crystal & symmetry & case & theory & remark & cell volume per atom [Å^3/atom] & experimental value \\
\hline
CoB₂SnO₆ & R3̄ & - & PET-OMat-S (machine-learned potential) & - & 10.0 & - \\
fluorite-type PtAl₂ & Fm3̄m & +1% uniaxial strain along [111] & HSE06 & - & 17.2 & unstrained PtAl2 (Fm-3m): volume 17.20 Å³/atom (diffraction) \\
LaFe₄Al₈ & I4/mmm & at 5 GPa & r2SCAN & - & 14.6 & - \\
HfMoWN3 & Imm2 & at 7.5 GPa & r2SCAN & - & 10.9 & - \\
BaCaZn2Sn2 & Imm2 & at 2 GPa & PET-MAD-S 1.6 (machine-learned potential) & - & 27.4 & - \\
Co₂GaGe & Fm3̄m & - & PBEsol & - & 11.7 & - \\
CsCrAs2S7 & C2 & - & r2SCAN & not the ground state & 27.8 & - \\
A15 Nb₃Sn & Pm3̄n & -1% biaxial strain in the (110) plane & HSE06 & - & 18.4 & unstrained Nb3Sn (Pm-3n): volume 18.33 Å³/atom (diffraction) \\
KLaSn₂O₆ & I4̄2m & -1% biaxial strain in the (001) plane & PBEsol & - & 13.1 & - \\
MnFe₃C₄ & Pmm2 & - & PBEsol & - & 7.5 & - \\
ordered ZrIn₀.₅Al₀.₂₅Ga₀.₂₅ & Cmmm & +1% biaxial strain in the (001) plane & PBEsol & - & 20.2 & - \\
G-phase MnAl₁₂ & - & -0.75% biaxial strain in the (001) plane & PBEsol & - & 15.6 & - \\
Ni2CuAl3 & P3m1 & - & r²SCAN+rVV10 & - & 12.7 & - \\
RbGaBiH & P3m1 & - & MACE-MPA-0 (machine-learned potential) & - & 28.3 & - \\
SrIn & R3̄m & started as R-3m & r2SCAN & - & 36.5 & - \\
VIrGe & P4̄2m & - & HSE06 & - & 16.3 & - \\